Computed values

[r2SCAN] hexagonal La2Ni2AsP [P-6m2]: computed bandgap = 0.00 eV
[r2SCAN+rVV10] BaYPdSe3 [P21/m]: computed bandgap = 0.00 eV
[HSE06] rhombohedral Sr3ZnPdO6 [R-3c]: computed bandgap = 3.83 eV
[HSE06] trigonal LiInMo3O8 [P3m1]: computed bandgap = 2.68 eV
[r2SCAN] triclinic AmB2O4Cl [P-1]: computed bandgap = 0.65 eV
[r2SCAN] monoclinic Ga6Cr4Se15 [Cm]: computed bandgap = 0.21 eV
[HSE06] triclinic ZnV2O4 [P1]: computed bandgap = 2.46 eV
[HSE06] tetragonal CaAgZn2F8 [I-4m2]: computed bandgap = 2.57 eV
[HSE06] orthorhombic BiP2O6 [Cmcm]: computed bandgap = 0.00 eV
[HSE06] NiPt2Se6 [C2/m]: computed bandgap = 0.17 eV
[HSE06] orthorhombic HfTe5 [Cmcm]: computed bandgap = 0.00 eV [experiment: band gap 0.01 eV (single crystal, 4.2 K, magneto-infrared Landau level spectroscopy)]
[r2SCAN] La3Ir4Zn7 [C2/m]: computed bandgap = 0.00 eV
[HSE06] Ca2SiSe4 [Pnma]: computed bandgap = 3.46 eV
[HSE06] LaGeN2 [C2/c]: computed bandgap = 2.15 eV
[HSE06] hexagonal Na3Ba2B6O12F [P6_3/m]: computed bandgap = 6.44 eV
[HSE06] monoclinic KCeAgTe3 [P2_1/m]: computed bandgap = 0.75 eV